1. Al2 Be1 Te4 (#82): PBEsol+D3(BJ) (remark: doubtful) electron effective mass m* 1.41 m_e
2. As3 Cd2 P1 Sn2 (#5): DFT-r2SCAN lowest ω_opt(Γ) (< 0 if imaginary) 47.45 cm^-1
3. beta-MoB (#63), +2.4% biaxial strain parallel to (100): HSEsol calculated E_g 0.0 eV [lab value: unstrained MoB (β, Cmcm): band gap 0 eV (metallic, no gap)]
4. Cs3RbCu2P2 (Pm): DFT-r2SCAN (remark: without LO-TO splitting) top zone-centre optical mode 340 cm^-1
5. CaCuB (P-6m2): rVV10 (remark: doubtful) ⟨v_F⟩ 4.759 10⁵ m/s
6. Hf3 Sc1 Zr2 (#189): DFT-PBEsol mean density of states in a window of roughly ±0.2 eV centred on E_F 0.672 states/eV per atom
7. Ca1 Ge1 Pt1 (#44): r2SCAN+SOC atomic volume 20 A^3/atom [lab value: Ca1 Ge1 Pt1 (Pnma): volume 19.59 Å³/atom (diffraction)]
8. Al1 Ca1 Ir2 Zr1 (#119): DFT-r2SCAN atomic volume 20 A^3/atom
9. Ga2 Nb1 Sb2 Zr1 (#99): PET-OMat-S (machine-learned potential) E_form -0.3 eV per atom
10. Cd1 Na2 O4 Pb1 (#121): SevenNet-0 (machine-learned potential) atomic volume 17 A^3/atom
11. Br1 I1 La2 O2 (#99): SevenNet-l3i5+D3(BJ) (machine-learned potential) atomic volume 24 A^3/atom
12. InAl3P2As2 (P-4m2), -1% uniaxial strain along [110]: DFT-r2SCAN ⟨ε_⊥⟩ 0.341 %
13. Al1 N2 P1 (#115), in the AlBN2 lattice: DFT-PBEsol mean density of states in a window of roughly ±0.2 eV centred on E_F 0.336 states/eV per atom
14. Hf2ZrZn3Al6 (C2/m): WC E_form -0.4 eV per atom
15. Ca3 Ga2 O6 (#139), at 3 gigapascals: DFT-HSE06 calculated E_g 3.4 eV
16. Ag1 Zn5 (#189): DFT-r2SCAN ab-plane electron-phonon resistivity at room temperature 7.872 μΩ cm, ρ_c (phonon-limited, 300 K) 4.120 μΩ cm, λ 0.241, electron mean free path at room temperature 24.93 nm
17. Hg1 O6 Ti2 Zn1 (#146): AM05 ε_∞ (isotropic average) 6.528, isotropically averaged refractive index n(λ → ∞) 2.555, optical birefringence (extraordinary minus ordinary) -0.200
18. Bi1 Sb3 Te6 (#8): HISS calculated E_g 0.8 eV [lab value: Bi1 Sb3 Te6 (alloy, R-3m): band gap 0.17 eV (FTIR absorption edge)]
19. Fe4 Pd1 Ti1 (#216), in the ZrFe4Pd lattice: MS1 (remark: doubtful) calculated E_g 0.0 eV
20. In1 Re1 (#191): AM05 E_form 0.4 eV per atom
21. Ag2 Hg1 Se3 Si1 Te1 (#31): DFT-PBEsol atomic volume 26 A^3/atom
22. Fe1 Ru1 Sn1 Zr1 (#216), uniaxial strain ∥ [110]: +2.4%, transverse dimensions constant: DFT-r2SCAN (remark: without LO-TO splitting) top zone-centre optical mode 224 cm^-1
23. Pb2CdS2Se (Cm): SCAN directional harmonic mean hole mass ⟨1/m_h*⟩⁻¹ 0.541 m_e
24. Be1 Te2 Zn1 (#115): DFT-PBEsol calculated E_g 1.6 eV